rhombohedral Cr₂S₃Sc₂Se₃ (space group #146) by r2SCANh => band gap calculated with the r2SCANh hybrid functional 1.14 eV, r²SCANh direct–fundamental gap difference 0.30 eV
Tl2Te3 (space group Cc) by r2SCAN+rVV10 => V/N 34.9 Å3/atom [observed: volume 32.91 Å³/atom (diffraction)]
tetragonal BiNTh (space group #129), wavelength: 1064, thickness: 10 by r2SCAN, from the optical spectrum => ħω_p (Drude) 4.95 eV
tetragonal ordered AlSb₀.₄As₀.₆ (space group #119) by DFT-HSE06 => calculated minimum direct energy gap 1.59 eV